DFT results

formula & space group & system & theory & remark & volume [Å³ per atom] & expt. \\
\hline
CsAsF$_{6}$ & R$\bar{3}$, rhombohedral & - & DFT (PBEsol) & - & 17 & - \\
4H-Si & P6$_{3}$/mmc, hexagonal & (11$\bar{2}$0)-plane biaxial strain: +3% & modified Tersoff (force field) & - & 21 & unstrained Si (Fd-3m): volume 20.02 Å³/atom (diffraction) \\
NaBiS$_{2}$ & P4/mmm, tetragonal & - & vdW-DF-cx & - & 23 & - \\
Li8PbO6 & R-3 & at 2.5 GPa & PET-MAD-S 1.6 (machine-learned potential) & - & 9 & Li8PbO6 (R-3) at ambient pressure: volume 9.24 Å³/atom (diffraction) \\
Lu$_{2}$ScAlO$_{6}$ & P$\bar{6}$m2, hexagonal & - & DFT (PBE) & - & 13 & - \\
MgCd$_{2}$ZnO$_{4}$ & Cm, monoclinic & at p = 20 GPa & DFT (PBEsol) & - & 10 & - \\
Pb$_{2}$F$_{2}$ClBr & P4mm, tetragonal & - & PET-MAD-S 1.6 (machine-learned potential) & - & 22 & - \\
PbZn$_{4}$SeTe$_{4}$ & R3m, rhombohedral & - & DFT (r2SCAN) & - & 30 & - \\
PMnO$_{3}$ & P4mm, tetragonal & - & rev-vdW-DF2 & not the ground state & 12 & - \\
Cd$_{2}$Zn$_{2}$S$_{3}$Se & P3m1, trigonal & - & SevenNet-0 (machine-learned potential) & - & 24 & - \\
Ba$_{2}$TiTaO$_{6}$ & P4/mmm, tetragonal & (110)-plane biaxial strain: -2% & MACE-MPA-0 (machine-learned potential) & - & 13 & - \\
YInN$_{2}$ & P4/mmm, tetragonal & (001)-plane biaxial strain: +1% & DFT (r2SCAN) & - & 14 & - \\
InSb3STe2Se3 & Cm & - & PBE+D3(BJ) & - & 28 & - \\
PbCdSeTe & R3m & +0.8% uniaxial strain along [0001] & DFT-LDA & - & 27 & - \\
GaAlSb$_{2}$ & P$\bar{4}$m2, tetragonal & - & DFT (PBE) & - & 30 & - \\
Ti$_{3}$SnO$_{8}$ & C2/m, monoclinic & (001)-plane biaxial strain: +1.2% & GFN1-xTB (tight binding) & - & 9 & - \\
Sr$_{3}$TiRuO$_{7}$ & I4mm, tetragonal & - & DFT (PBEsol) & - & 13 & - \\
InGaAs$_{2}$ & P3m1, trigonal & - & MACE-MPA-0 (machine-learned potential) & - & 27 & - \\
InGa3Al2N6 & Cm & +1% biaxial strain in the (001) plane & PET-OMat-S+D3(BJ) (machine-learned potential) & - & 12 & - \\
InTe & R3m, rhombohedral & - & PBE+D3(BJ) & - & 35 & InTe (Fm-3m): volume 29.22 Å³/atom (diffraction) \\
Ti$_{2}$PtPdSi$_{4}$ & Pm, monoclinic & at p = 5 GPa & DFT (PBE) & - & 14 & - \\
pyrochlore Lu$_{2}$Ge$_{2}$O$_{7}$ & Fd$\bar{3}$m, cubic & - & r²SCAN+rVV10 & - & 11 & Lu2Ge2O7 (P41212): volume 12.57 Å³/atom (diffraction) \\
omega-WB$_{2}$ & - & (10$\bar{1}$0)-plane biaxial strain: -1.6% & DFT-LDA & - & 9 & unstrained WB2 (P63/mmc): volume 8.91 Å³/atom (diffraction) \\
TaWN$_{2}$ & P3m1, trigonal & +1% [0001] uniaxial strain & DFT (r2SCAN) & - & 12 & - \\
BaReO$_{3}$ & P6$_{3}$/mmc, hexagonal & - & DFT (PBEsol) & - & 15 & - \\
ZnTiO3 & Pna21 & +3% biaxial strain in the (001) plane & rigid-ion Morse (force field) & doubtful & 10 & - \\
wurtzite InP & - & - & vdW-DF-C09 & - & 26 & InP (F-43m): volume 25.41 Å³/atom (diffraction) \\
In$_{5}$P$_{2}$As$_{2}$Sb & Imm2, orthorhombic & (001)-plane biaxial strain: -1.5% & DFT-LDA & - & 27 & - \\
Y$_{3}$LuO$_{6}$ & Cm, monoclinic & - & MACE-MPA-0 (machine-learned potential) & - & 14 & - \\
HgS & P3$_{1}$21, trigonal & at p = 4 GPa & SevenNet-0 (machine-learned potential) & - & 21 & HgS (P3221) at ambient pressure: volume 23.55 Å³/atom (diffraction) \\
In$_{3}$As$_{2}$P & P3m1, trigonal & - & PET-MAD-S 1.6+D3(BJ) (machine-learned potential) & - & 27 & - \\
Cd$_{2}$LaTaN$_{4}$ & I$\bar{4}$m2, tetragonal & - & DFT (PBEsol) & - & 14 & - \\